DFT results

zinc-blende GaAs [F-43m], -4.5% biaxial strain in the (111) plane, other dimensions held
functional: GW (G₀W₀@LDA)
calculated lowest direct bandgap: 1.501 eV
experimental value: unstrained GaAs (zincblende, F-43m): band gap 1.42 eV (297 K, earlier measurement quoted from literature)

rhombohedral GeC [R3̄m, #166], (0001) biaxial strain, ε = -1.2%
functional: HSE06@PBE
calculated lowest direct bandgap: 2.954 eV

aluminum nitride (AlN), (0001) biaxial strain, ε = -1.2%
functional: WC
calculated lowest direct bandgap: 4.474 eV
experimental value: unstrained AlN (2H, P63mc): band gap 6.2 eV (300 K)

cubic perovskite CsCdF₃, (001) biaxial strain, ε = +2%
functional: PBEsol
calculated lowest direct bandgap: 4.158 eV

rhombohedral sodium indium oxide (NaInO₂) [R3̄m, #166]
functional: TPSS
calculated lowest direct bandgap: 1.094 eV
experimental value: NaInO2 (rhombohedral delafossite, R-3m): band gap 3.9 eV (powder, diffuse reflectance spectroscopy)

rhombohedral B₂AsSb [R3m, #160], -0.75% strain applied along the [0001] axis
functional: HSE06@PBE
calculated lowest direct bandgap: 2.123 eV

antifluorite Li₂Se [Fm3̄m, #225]
functional: r2SCAN+D4
calculated lowest direct bandgap: 4.243 eV

cubic ZnS, -1.5% strain applied along the [001] axis
functional: LDA
calculated lowest direct bandgap: 2.127 eV
experimental value: unstrained ZnS (β, zincblende, F-43m): band gap 3.84 eV

tetragonal TiSiC₂ [P4̄m2, #115]
functional: GW (G₀W₀@PBE)
calculated lowest direct bandgap: 0.855 eV

MgCaO2 [R-3m]
functional: PBE0@PBE
calculated lowest direct bandgap: 6.872 eV

orthorhombic BN [Fmm2, #42], (010) biaxial strain, ε∥ = +1%, ε⊥ = 0
functional: LDA
calculated lowest direct bandgap: 4.380 eV
experimental value: BN (hexagonal (h-BN), P63/mmc): smallest direct gap 6.45 eV (film, doped, 300 K, photocurrent excitation spectroscopy)

rhombohedral KNbO3 [R3m], at 6 GPa
functional: WC
calculated lowest direct bandgap: 2.713 eV

trigonal ordered AlP₀.₅As₀.₅ [P3m1, #156], (0001) biaxial strain, ε = +3.6%
functional: PBEsol
calculated lowest direct bandgap: 1.181 eV

zinc-blende BP, -1.5% [110] uniaxial strain, lateral dimensions fixed
functional: GW (G₀W₀@PBE)
calculated lowest direct bandgap: 4.104 eV
experimental value: BP (F-43m): smallest direct gap 4.25 eV (film, photo- and electroreflectance)

zinc oxide (ZnO), (0001) biaxial strain, ε = -1%
functional: PBE
calculated lowest direct bandgap: 0.706 eV
experimental value: unstrained ZnO (P63mc): band gap 3.35 eV (300 K)

rhombohedral potassium yttrium selenide (KYSe₂) [R3̄m, #166], cell parameters taken from KYS₂
functional: PBE0@PBE
calculated lowest direct bandgap: 4.104 eV

antifluorite Rb₂Se, (001) biaxial strain, ε = -1.5%
functional: HSE06@PBE
calculated lowest direct bandgap: 3.004 eV

perovskite KTaO₃, (001) biaxial strain, ε = -1.2%
functional: PBE
calculated lowest direct bandgap: 2.758 eV
experimental value: unstrained KTaO3 (Pm-3m): smallest direct gap 4.15 eV (295 K, spectroscopic ellipsometry)

cadmium telluride (CdTe), under 3 GPa pressure
functional: HSE03
calculated lowest direct bandgap: 1.486 eV
experimental value: CdTe (F-43m) at ambient pressure: band gap 1.44 eV

trigonal Al₂BP₃ [P3m1, #156]
functional: HSE06
calculated lowest direct bandgap: 2.065 eV

indium phosphide (InP), +2.4% strain applied along the [111] axis
functional: GW (G₀W₀@PBE)
calculated lowest direct bandgap: 0.991 eV
experimental value: unstrained InP (F-43m): band gap 1.34 eV (298 K)

tetragonal TlInSe2 [I4/mcm]
functional: HSE06@PBE
calculated lowest direct bandgap: 0.912 eV
experimental value: smallest direct gap 1.36 eV (TlSe type, single crystal, forbidden direct transition fit, optical absorption)

hexagonal ordered Mg₀.₅Zn₀.₅O [P6̄m2, #187]
functional: HSE06@PBE
calculated lowest direct bandgap: 3.853 eV
experimental value: Mg0.5Zn0.5O (alloy, P63mc): band gap 4.5 eV (film)

cubic Sr₂Si [Fm3̄m, #225]
functional: WC
calculated lowest direct bandgap: 0.249 eV